Calculations on tetragonal silicon(IV) oxide (SiO$_{2}$) in #82 with CHGNet 0.3.0 (machine-learned potential) yield a volume of 16.5 Å³ per atom. Experiment gives SiO2 (P3221) a volume of 12.56 Å³/atom (298 K, diffraction).